tetragonal Cu₂PbSe₄Zn (I4̄), 6 GPa
functional: HSE06 hybrid DFT
remark: doubtful
theoretical lowest direct bandgap: 0.201 eV

trigonal Al₂Cd₂Se₅ (P3̄m1)
functional: rVV10
average volume per atom: 26 Å^3/atom

InGaP2 (P3m1), -2.25% uniaxial strain along [1-100]
functional: WC
theoretical lowest direct bandgap: 0.519 eV
measured: unstrained InGaP2 (alloy, F-43m): band gap 1.9 eV (295 K)

tetragonal CaNPZn (P4/nmm)
functional: revTPSS
average volume per atom: 15 Å^3/atom